DFT results

1. ordered Hf0.75Zr0.25S0.5SeTe0.5, isolated sheet: optB88-vdW theoretical band gap 0.21 eV
2. monoclinic ordered In0.2Ga0.8P (Cm, no. 8), (010)-oriented surface, 3.9 Å film: PBEsol electron affinity 3.78 eV
3. α-N4Si3, neutral vacant nitrogen site (site 2 of 4), 28-atom cell, N-rich: rSCAN (remark: doubtful: it includes the strain energy of another functional's geometry) formation energy 6.36 eV
4. tetragonal Au4In2Rb (I4/mcm, no. 140): r2SCAN lattice constant a 8.992 Å, lattice constant c 8.262 Å [experimental value: a = 8.835, c = 8.274 Å (293 K, diffraction)]
5. monoclinic ordered Ga0.5Al0.5N (Cm, no. 8), (010)-oriented surface, 7.9 Å film: HSE06@PBE electron affinity 3.12 eV
6. Heusler AlNbRu2, mercury substitutional on aluminum, 1 in 8: PBEsol density of states within about 0.4 eV of the Fermi level 0.264 states/eV per atom
7. ScBC (P63/mmc): PBEsol density of states within about 0.2 eV of the Fermi level 0.122 states/eV per atom
8. tetragonal ordered Ni2Zn0.5Cd0.5O4 (I-4, no. 82): r2SCAN (remark: doubtful: it includes the strain energy of another functional's geometry) energy of mixing from Ni2ZnO4 and Ni2CdO4 in the I41/a structure 10.52 meV/atom
9. baddeleyite-type NOTa, (010)-oriented surface, 5.1 Å film: HSE06@PBE theoretical smallest direct gap 1.806 eV [experimental value: bulk NOTa (P21/c): smallest direct gap = 2.67 eV (powder, optical)]
10. monoclinic ordered HfS0.75Se1.25 (Cm, no. 8), isolated sheet, 2 layers: optB88-vdW hole mass (harmonic mean over directions) 0.195 m_e
11. beta-MoTe2: PBE+D3(BJ) volume 24.0 Å³/atom [experimental value: MoTe2 (P63/mmc): volume = 24.96 Å³/atom (diffraction)]
12. In4AlP5 (I-4): PET-OMAD-S (machine-learned potential) lowest optical phonon at the zone centre (negative if imaginary) 73.28 cm⁻¹
13. 3C-CSi: PBEsol formation energy -0.27 eV/atom [experimental value: formation enthalpy = -65.3 kJ/mol (β, cubic, 298 K)]
14. orthorhombic AgBiS (Pnma, no. 62), (010)-oriented surface, 4.4 Å film: PBE electron affinity 4.57 eV
15. hexagonal ordered CsMgBr1.5I1.5 (P-6m2, no. 187): PBEsol mean electronic relative permittivity 3.458, long-wavelength refractive index (mean over directions) 1.860, birefringence (extraordinary less ordinary index) 0.000
16. tetragonal B2Ga2InP5 (I-4m2, no. 119): MACE-MPA-0 (machine-learned potential) lowest optical phonon at the zone centre (negative if imaginary) 57.43 cm⁻¹
17. monoclinic ordered ZnS0.5Se0.5 (Cm, no. 8), (010)-oriented surface, 9.7 Å film: LDA theoretical band gap 2.46 eV
18. delafossite CoO2Pt, (11-20)-oriented surface, 7.0 Å film: PBEsol mean distance to the nearest neighbour 1.886 Å, distance between the film's outermost nuclei 5.588 Å, shortest distance between two atoms 1.837 Å
19. trigonal Cu2InO4Sc (P-3m1, no. 164): SevenNet-l3i5+D3(BJ) (machine-learned potential) formation energy -1.76 eV/atom
20. Cr2Si2Te5S, sheet: PBE magnetic moment 0.60 μB/atom
21. monoclinic HfS5SeSn2 (Cm, no. 8): PBE+D3(BJ) mean spacing of the layers 5.861 Å
22. rhombohedral C2TiW (R-3m, no. 166), (11-20)-oriented surface, 7.6 Å film: PBE density of states within about 0.2 eV of the Fermi level 0.506 states/eV per atom
23. WMoS4, sheet: HSE06 electron affinity 3.84 eV
24. In5P3As2 (Cm): PBE (remark: doubtful: it includes the strain energy of another functional's geometry) formation energy -0.24 eV/atom
25. rhombohedral ordered Ge0.25Si0.75 (R3m, no. 160), under +1.5% of biaxial strain in the (0001) plane ({111} on the underlying cubic axes): LDA theoretical widest gap near the Fermi level 0.451 eV, theoretical gap between filled and empty levels 0.451 eV
26. tiemannite (HgSe): revPBE+D3(BJ) volume 29.1 Å³/atom [experimental value: volume = 28.07 Å³/atom (diffraction)]
27. defect chalcopyrite Al2CdTe4, neutral tellurium-on-aluminum antisite (site 1 of 2), 35-atom cell: PBE (remark: doubtful) net spin moment of the cell 0.996 μB
28. trigonal ordered SnS0.5Se0.5Te (P3m1, no. 156), chlorine substitutional on tellurium (site 1 of 2), 1 in 8: MACE-MPA-0 (machine-learned potential) (remark: doubtful: it includes the strain energy of another functional's geometry) substitution energy -1.46 eV
29. monoclinic Ge2NbSi2Ti (C2, no. 5), tungsten substitutional on niobium, 25% W: PBEsol density of states within about 0.4 eV of the Fermi level 0.343 states/eV per atom
30. MnNiP (Pnma), (010) surface, 5.2 Å film: PBE (remark: doubtful) density of states within about 0.2 eV of the Fermi level 0.682 states/eV per atom
31. KBe2BO3F2 (R32), neutral F vacancy, 36-atom cell, from the pure elements: SevenNet-l3i5 (machine-learned potential) formation energy 5.48 eV
32. monoclinic ordered Hf0.5Ti0.5SSe (P2/m, no. 10): WC density of states within about 0.2 eV of the Fermi level 0.120 states/eV per atom